Simulation summary

Compound & Space group & Case & measured & Functional & Remark & Result \\
\hline
CuPd$_{2}$Sc$_{3}$ & #123 & - & - & HSE06 hybrid DFT & - & calculated band gap 0.0 eV \\
WC-type molybdenum mononitride & #187 & +1.2% shear strain between [11-20] and [0001] & - & r2SCAN meta-GGA & without LO-TO splitting & highest zone-center phonon frequency 517 cm-1 \\
C$_{2}$HgN$_{2}$ & #122 & at 1 GPa & C2HgN2 (I-42d) at ambient pressure: density = 3.996 g/cm³; C2HgN2 (I-42d) at ambient pressure: a = 9.643, c = 8.88 Å (diffraction) & r2SCAN+D3(BJ) & - & lattice constant a 9.361 Å; lattice constant c 8.507 Å; density 4.502 g/cm³; mean distance to the nearest neighbour 1.329 Å; shortest distance from Hg to its first shell of neighbours 2.026 Å; longest distance from Hg to its first shell of neighbours 2.026 Å \\
Au$_{3}$KS$_{2}$ & #164 & - & - & MS1 & - & mean electron effective mass 0.31 m_e \\